According to r2SCAN, CCaN2 (R-3m, #166) (remark: without LO-TO splitting) has a top zone-centre optical mode of 2102 1/cm. When CCaN2 (R-3m) is measured, the highest zone-centre phonon is 2031 cm⁻¹ (powder, IR absorption).
At the MS2 level, Sc2GaAlO6 (R3) (+3% biaxial strain in the (0001) plane, other dimensions held) shows a calculated min. direct gap of 4.686 eV.
At the LDA level, Ge4N4OS (Cm) (remark: doubtful) shows a formation energy of -0.60 eV atom⁻¹.
At the PBE+D3(BJ) level, BiScSe2Te (R3m, #160) shows a mass density of 6.528 g/cc, a mean NN distance of 2.854 Å, a lattice parameter a of 4.038 Å, a lattice constant c of 58.31 Å and an average nearest-neighbor distance at the 6-coordinate Bi site of 2.983 Å.
At the PBEsol level, BrGeI2Rb (Cm, #8) shows a V/N of 38.9 A^3/atom.
According to PBE, a sheet of Ge5S3Se3Sn (remark: doubtful: the k-points may have missed a band edge, or a crossing of bands) has a conduction-band effective mass of 0.18 mₑ.
At the SevenNet-l3i5 (machine-learned potential) level, Cu2Ga2HfO8Sn (Imm2, #44) shows an incompressibility of 153 GPa.
At the PBE level, CrN4V2W (P-3m1, #164) shows a mass density of 9.151 g/cc, a mean NN distance of 2.074 Å, a lattice parameter a of 2.767 Å, a lattice constant c of 10.77 Å and an average nearest-neighbor distance at the 6-coordinate V site of 2.063 Å.
At the PBEsol level, AlNi (R-3m, #166) shows a N(E) within ~0.2 eV of EF of 0.389 states/eV per atom and a ⟨vF⟩ of 6.460 10⁵ m/s.
At the LDA level, BN3Sc2 (P-3m1, #164) shows a lowest q = 0 optical phonon frequency ν_opt (minus sign if imaginary) of -509.0 1/cm.
At the PBE level, La2CoCuSb4 (P-4m2) shows a net magnetic moment μ of 0.15 μ_B/atom.
According to PBEsol, GeN4Si2 (P2_1/m, #11) (+3% biaxial strain in the (001) plane, other dimensions held) has a mean NN distance of 1.775 Å, a shortest Ge nearest-neighbour distance of 1.849 Å and a d_max from Ge to its first coordination shell of 1.887 Å.
According to PBE, a sheet of WPCl (+2% biaxial strain in its plane) has a strain-induced change in total energy of 8.822 meV per atom and an avg. in-plane σ2D (tension > 0) of 2.379 N/m.
At the PBEsol level, O5SnW (Pmc2_1, #26) shows a lowest q = 0 optical phonon frequency ν_opt (minus sign if imaginary) of 37.21 1/cm, an ε∞ (isotropic average) of 3.877 and a directionally averaged long-wavelength refractive index of 1.969.
According to MACE-MPA-0 (machine-learned potential), ordered MgIn0.5Ga1.5O4 (R-3m, #166) (-0.8% biaxial strain in the (0001) plane) has a V/N of 11.2 A^3/atom.
At the PBE+D3(BJ) level, GaNbS2Se2 (P2/m, #10) shows a mass density of 5.068 g/cc, a mean NN distance of 2.482 Å, a lattice parameter a of 5.680 Å, a length of lattice vector b of 3.477 Å, a lattice constant c of 6.390 Å and a β angle of the conventional unit cell of 92.77 °.
According to rVV10, CrMo3O12 (Pm, #6) (+1% uniaxial strain along [010], other dimensions held) has a directionally averaged hole effective mass (harmonic mean) of 1.889 mₑ, a strain-induced change in total energy of 0.881 meV per atom and a uniaxial stress (tension positive) of 2.190 GPa.
According to r2SCAN, AsCrO4Pd (C2/c, #15) has a net magnetic moment μ of 0.00 μ_B/atom.
At the r2SCAN level, LiSbSe2 (I4_1/amd, #141) (-0.75% biaxial strain in the (100) plane) shows a V/N of 22.6 A^3/atom.
According to SevenNet-l3i5 (machine-learned potential), O8SiTi3 (P2/m, #10) has a formation energy of -2.89 eV atom⁻¹.
According to LDA, CsCl-type AlIr (-1% uniaxial strain along [111]) has a strain-induced change in total energy of 1.563 meV per atom and a uniaxial stress (tension positive) of -3.788 GPa.
According to r2SCAN, AgAuCa2Sb4 (P-4m2, #115) has a formation energy of -0.55 eV atom⁻¹.
According to PET-OMAD-S+D3(BJ) (machine-learned potential), AlAs3B2 (P-3m1, #164) (at 0.5 GPa) has a V/N of 15.5 A^3/atom.
According to Tersoff (force field), GeSi15 (Amm2) (-2.4% biaxial strain in the (010) plane) has a V/N of 19.5 A^3/atom.
According to SevenNet-0 (machine-learned potential), CoFeNi2 (F-43m, #216) has a modulus of rigidity (Hill average) of 40.18 GPa, an E_Hill of 109.7 GPa, a single-crystal elastic constant C11 of 141.8 GPa, a single-crystal elastic constant C12 of 131.7 GPa, a single-crystal elastic constant C44 of 110.9 GPa and a Hill-averaged Poisson ratio of 0.365.
At the revTPSS level, InGaAlP3 (P3m1) shows a conduction-band effective mass of 0.13 mₑ.
At the PBEsol level, Ag3Ni (P4/mmm, #123) shows a ⟨vF⟩ of 5.421 10⁵ m/s.
According to PBE, CN4Ta4V (Cm, #8) (-1.5% uniaxial strain along [001]) has a calculated energy band gap of 0.00 eV.
At the PBEsol level, GeSb2SeTe3 (Imm2, #44) (at 2 GPa) shows a V/N of 28.5 A^3/atom.
At the PBE level, As3Ga2In (P3m1, #156) shows a V/N of 25.7 A^3/atom.
At the LDA level, BaPbHf2O6 (P4/mmm) shows a calculated min. direct gap of 3.651 eV.
At the PBE level, FeIrNi2 (Pmm2, #25) shows a d_max from Ir to its first coordination shell of 2.665 Å.